compound  symmetry  system  method  remark  result  experiment
CuAl  P4/mmm  -  LDA  -  density of states within about 0.2 eV of the Fermi level 0.288 states/eV per atom; mean Fermi velocity 8.836 10⁵ m/s; Drude plasma energy (mean over directions) 7.907 eV; Drude plasma energy (in the basal plane) 7.362 eV; Drude plasma energy (along c) 8.897 eV; resistivity times mean free path, ρλ (mean over directions) 8.683 10⁻¹⁶ Ω m²  -
ordered W0.5Mo0.5N  P-3m1  -  PBE  without LO-TO splitting  highest zone-center phonon frequency 598 cm⁻¹  -
MoNbTe3  P21/m  on the lattice of NbMoSe3  SCAN  -  density of states within about 0.2 eV of the Fermi level 0.479 states/eV per atom  -
Y3Ge6N11  P4bm  +0.5% biaxial strain in the (001) plane  PBEsol  -  volume 13.5 Å³ per atom  -
Sn2Si3Ge5  R3m  +1.5% uniaxial strain along [0001]  HSE06  doubtful: the step to a band edge, which was taken from another method's bands, may not hold here  calculated band gap 0.00 eV  -
CdZn4MgS6  C2  -  PBEsol  -  mean electron effective mass 0.18 electron masses  -
CuCoV2Sc2  P4/mmm  -  PET-OMat-S (machine-learned potential)  -  volume 15.6 Å³ per atom  -
CoPt2Ni  I-4m2  -  PBEsol  -  net magnetic moment 0.80 μB per atom  -
CoInF4  P-43m  -  PBEsol  doubtful  density of states within about 0.2 eV of the Fermi level 0.505 states/eV per atom; spin polarisation near the Fermi level -72.91 %  -
lithium auride (LiAu)  P2/m  -  PBE+D3  doubtful: it includes the strain energy of another functional's geometry  formation energy -0.44 eV per atom  -
Fe2Rb3CsO5  C2/c  -  r2SCAN  -  net magnetic moment 0.00 μB per atom  -
zinc-blende CdS  F-43m  -0.5% biaxial strain in the (110) plane  PBEsol  without LO-TO splitting  highest zone-center phonon frequency 237 cm⁻¹  CdS (F-43m): highest zone-centre phonon = 246 cm⁻¹ (film, 4.1 nm, 100 K, in situ resonant Raman)
Ag2SrAs2  P4/nmm  -  LDA  doubtful: it includes the strain energy of another functional's geometry  formation energy -0.47 eV per atom  -
Ni3IrSi8  R-3m  +2.4% biaxial strain in the (0001) plane, other dimensions held  PBE  -  density of states within about 0.4 eV of the Fermi level 0.286 states/eV per atom; energy relative to the unstrained cell 16.40 meV/atom; mean in-plane stress, positive in tension 7.582 GPa  -
GaAl2In3Se4Te2  -  free-standing 2D crystal  PBE+D4  -  ionization potential 5.55 eV  -
InTi  P4/mmm  -  PET-OMat-S (machine-learned potential)  without LO-TO splitting  highest zone-center phonon frequency 228 cm⁻¹  -
ε-dititanium nitride  -  -  revPBE  -  formation energy -1.36 eV per atom  formation enthalpy = -397.4 kJ/mol (handbook value quoted as experimental)
Mo2WNbS8  P3m1  +2% biaxial strain in the (0001) plane, other dimensions held  PBE+D3(BJ)  -  mean distance to the nearest neighbour 2.432 Å; shortest distance from W to its first shell of neighbours 2.428 Å; longest distance from W to its first shell of neighbours 2.428 Å  -
Co3YB2  P6/mmm  +2% biaxial strain in the (0001) plane  revPBE  -  density of states within about 0.2 eV of the Fermi level 0.563 states/eV per atom  -
Ni2Co4FeMn  P3m1  +2% biaxial strain in the (0001) plane, other dimensions held  r2SCAN  -  density of states within about 0.2 eV of the Fermi level 0.610 states/eV per atom; spin polarisation near the Fermi level -52.24 %; largest spin moment on one atom 3.178 μB  -
AsSbCl3I3  P3  -  PBE+D3(BJ)  -  formation energy -0.70 eV per atom  -
epsilon-Cu3Sn  Pmmn  +3.6% biaxial strain in the (001) plane  SevenNet-l3i5 (machine-learned potential)  -  energy relative to the unstrained cell 9.659 meV/atom; mean in-plane stress, positive in tension 2.878 GPa  -
AlInCu2Se4  I-4  -1.5% uniaxial strain along [100]  PBEsol  -  volume 22.6 Å³ per atom  -
thallium pyrovanadate (Tl4V2O7)  P-3m1  +2% uniaxial strain along [1-100]  PBE  -  lattice constant a 6.147 Å; lattice constant c 7.916 Å; density 6.725 g/cm³; mean distance to the nearest neighbour 2.017 Å; shortest distance from V to its first shell of neighbours 1.704 Å; longest distance from V to its first shell of neighbours 1.814 Å  unstrained Tl4V2O7 (P-3m1): a = 5.939, c = 7.732 Å (293 K, diffraction); unstrained Tl4V2O7 (phase not stated): density = 8.21 g/cm³ (292 K)